Simulation summary

Calculations on Co2Mn3O8 (Pmn21) with r2SCAN+U yield a mean atomic volume of 10.1 Å³/atom. Measurements on it find a volume of 10.16 Å³/atom (diffraction).
Calculations on La2FeTe4 (Fd-3m, cubic) with r2SCAN+rVV10 yield a magnetic moment of 0.57 Bohr magnetons per atom.
Calculations on FeThN2 (P4/mmm, tetragonal) with r²SCAN yield a magnetic moment of 0.68 Bohr magnetons per atom.
Calculations on NaAgFe2S4 (I-4, tetragonal) with HSE06 yield a calculated Eg (direct) of 2.26 eV.
With r2SCAN+rVV10, we obtain for AgC2Sb (P21/m) a density ρ of 4.60 g/cc, a formation energy with respect to competing phases of 988 meV/atom and a cohesive energy of 4.36 eV atom⁻¹.
Calculations on a (102) slab of V9InSn2 (P42/mmc, tetragonal) with r²SCAN yield a surface energy σ of 2.14 J/m².
With r²SCAN, we obtain for ReCoB (Pnma, orthorhombic) a density ρ of 14.48 g/cc, a formation energy with respect to competing phases of 27 meV/atom, a cohesive energy of 6.37 eV atom⁻¹ and a density of states at the Fermi level of 0.62 per eV per atom.
Calculations on a (111) slab of Fr2Te (Fm-3m, cubic) with r²SCAN yield a surface energy σ of 0.12 J/m².
Calculations on Y2Sc3Ni3 (P4mm, tetragonal) with r²SCAN yield a mean atomic volume of 19.7 Å³/atom.
Calculations on TmFePd6 (P4/mmm) (double counting: fixed, bands: pbesol, kelvin: 600) with PBEsol+DMFT at 600 K with a fixed double counting, paramagnetic (remark: 4f levels left out) yield a paramagnetic DMFT band gap of 0.0 eV.
Calculations on Mg5B4 (R-3m, rhombohedral) with r²SCAN yield a magnetic moment of 0.00 Bohr magnetons per atom.
With r²SCAN, we obtain for a (-111) slab of Bi3TaO8 (P-1, triclinic) an E_vac − E_VBM of 6.33 eV.
With r2SCAN+U, we obtain for AgCuFeCrO4 (P2/m, monoclinic) a formation enthalpy of -1.44 eV atom⁻¹.
With PBEsol, we obtain for Ba3Nb2Mo2O12 (R-3m) a highest zone-centre vibrational wavenumber excluding the longitudinal-optical (LO) shift of 799 1/cm.
Calculations on TeSO (P-1) with r2SCAN+rVV10 yield a calculated Eg (direct) of 0.72 eV.
Calculations on a (110) slab of SrPb3OSe3 (P4/mmm, tetragonal) with r2SCAN+rVV10 (remark: perhaps lowered by a distortion) yield a surface energy σ of 0.24 J/m².
With r²SCAN, we obtain for Ca2Pt2O5 (P21/c, monoclinic) a magnetic moment of 0.00 Bohr magnetons per atom.
With r²SCAN, we obtain for CeBi3Ir4O14 (R-3m, rhombohedral) a density ρ of 10.61 g/cc, a formation energy with respect to competing phases of 32 meV/atom, a cohesive energy of 5.00 eV atom⁻¹ and a density of states at the Fermi level of 0.37 per eV per atom.
With r²SCAN, we obtain for W5Si2 (R-3m, rhombohedral) a mean atomic volume of 15.0 Å³/atom.
With r2SCAN+rVV10, we obtain for Mg4BAsSe4 (Cmc21, orthorhombic) a formation enthalpy of -1.13 eV atom⁻¹.
With r2SCAN+rVV10, we obtain for Cs2CdSe3 (Cc, monoclinic) a density ρ of 4.48 g/cc, a formation energy with respect to competing phases of 66 meV/atom and a cohesive energy of 2.84 eV atom⁻¹.
With r2SCAN+U, we obtain for Ni2Sn3O8 (R-3m) a formation enthalpy of -1.54 eV atom⁻¹.
With r²SCAN, we obtain for LuVSi (P-62m) a mean atomic volume of 18.4 Å³/atom.
With r²SCAN, we obtain for NiPt (Pmma, orthorhombic) a bulk modulus B of 221 GPa.